Simulation summary

When WC-type NbN (P-6m2) (+2.4% biaxial strain in the (10-10) plane) is calculated with PBEsol, the lattice constant c is 2.924 Å, the density is 8.066 g/cm³, the mean distance to the nearest neighbour is 2.225 Å, the shortest distance from Nb to its first shell of neighbours is 2.225 Å, the longest distance from Nb to its first shell of neighbours is 2.254 Å and the strain normal to the (10-10) plane is -1.376 %. When unstrained NbN (WC type, P-6m2) is measured, a = 2.95, c = 2.772 Å (N-deficient, NbN0.80-NbN0.90). When unstrained NbN (hexagonal) is measured, the density is 8.4 g/cm³.

We ran MACE-MPA-0 (machine-learned potential) on rhombohedral Sn5C4Ge (R3m) (P = 10 GPa) and found that its volume is 17.0 Å³/atom.

When wurtzite GaN is calculated with RPBE, the volume is 12.0 Å³/atom. Experiment gives it a volume of 11.52 Å³/atom (diffraction).

When cubic AlN (Fm-3m) is calculated with PBE, the mean electronic relative permittivity is 5.184, the long-wavelength refractive index (mean over directions) is 2.277 and the birefringence (extraordinary less ordinary index) is 0.000. Measurements on AlN (P63mc) find an electronic permittivity of 4.6. Measurements on AlN (wurtzite, P63mc) find a refractive index of 2.15 (300 K, infrared).

When Sn2HfZrO6 (P4mm) is calculated with HSE06@PBE, the calculated smallest direct gap is 2.973 eV.

When orthorhombic WTiS4 (Imma) is calculated with GFN1-xTB (tight binding), the calculated band gap is 0.00 eV.

When tetragonal RhCoAl2 (P4/mmm) is calculated with SevenNet-0 (machine-learned potential) (remark: without LO-TO splitting), the highest zone-center phonon is 351 cm-1.

When CaGe2 (I4/mmm) is calculated with MACE-MPA-0 (machine-learned potential), the bulk modulus is 53 GPa.

When monoclinic ZrWSn2Se4S4 (C2/m) (ε_biax = +1.5% in the (100) plane) is calculated with r²SCAN, the volume is 25.8 Å³/atom.

When orthorhombic Rb4CdMn3F12 (Cmmm) is calculated with r²SCAN, the largest spin moment on one atom is 4.620 μB.

We ran PBE on hexagonal TaZrN2 (P-6) (using the TaVN2 cell parameters) and found that its density of states within about 0.4 eV of the Fermi level is 0.321 states/eV per atom.

We ran PET-MAD-S 1.6 (machine-learned potential) on cubic Na4BrCl3 (Pm-3m) and found that its volume is 23.1 Å³/atom.